Computed values

orthorhombic AuC₂N₃ (Cmcm) was studied in DFT-PBEsol, where its calculated band gap equals 2.1 eV. Within PBE0, monoclinic gadolinium orthoniobate (uniaxial strain ε = +1% along [010]) (remark: doubtful: the k-points may have missed a band edge, or a crossing of bands) is found to have a calculated band gap of 5.9 eV. In the lab, unstrained GdNbO4 (monoclinic fergusonite, C2/c) shows a band gap of 4.93 eV (powder, UV-vis diffuse reflectance). Within HSE06+D3(BJ), rhombohedral TiSnTaS₆ (R3) (biaxially strained by +0.8% in the (0001) plane) is found to have a calculated band gap of 0.0 eV. monoclinic PbTiGeO₅ (C2/c) was studied in r²SCAN0, where its calculated band gap equals 4.1 eV. Within HSEsol, tetragonal PbTaNO₂ (P4/mmm) is found to have a calculated band gap of 1.1 eV. TiRh2Al5 (Cm) (-1.6% uniaxial strain along [001]) was studied in DFT-r2SCAN, where its calculated band gap equals 0.0 eV. Within HSE12, monoclinic C₈H₁₈N₂Te₄ (C2/m) is found to have a calculated band gap of 1.5 eV. orthorhombic SrCa₂Cr₃Ni₃P₆ (F222) (pressurized to 3 GPa) was studied in DFT-HSE06, where its calculated band gap equals 0.0 eV.